Calculated properties

formula  space group  theory  energy of formation [eV/atom]  experimental value
lead gallium oxide (PbGa4O7)  Pmn2_1, #31  r2SCAN  -1.90  -
scandium hafnium nitride (ScHf4N6)  Cmcm, #63  r2SCAN  -1.94  -
tantalum telluride (Ta2Te)  P4/nmm, #129  vdW-DF-cx  -0.22  -
zirconium tin fluoride (ZrSnF6)  Fm-3m, #225  HSEsol  -3.29  -
AgCr(SO4)2  C2/m, #12  r2SCAN  -1.51  -
Pr15YI16O80  C2, #5  r2SCAN  -1.56  -
magnesium zinc tin sulfide (Mg15Zn16SnS32)  I-4m2, #119  r²SCANh  -1.27  -
Y3ReB7  Cmcm  r2SCAN  -0.67  -
ordered HfAs0.5P0.5  P6_3/mmc, #194  r2SCAN  -1.23  -
zirconium lead carbide (Zr4PbC2)  Cmcm, #63  r2SCAN  -0.70  -
hexavanadium tridecaoxide  Fmmm, #69  r2SCAN  -2.58  V6O13 (C2/m): formation enthalpy -4420 kJ/mol (298 K)
ZnHfB4C16N16  P-3m1, #164  r²SCAN+rVV10  0.16  -
Sc2ZrN3  P2/m  r²SCAN+rVV10  -2.23  -
Fe2AlGe  Fm-3m  r2SCAN  0.03  -
Bi24HfGeO40  P23, #195  HSEsol  -1.31  -
Na2MoO4  Fd-3m  r²SCAN+rVV10  -2.26  formation enthalpy -1470 kJ/mol (solution calorimetry)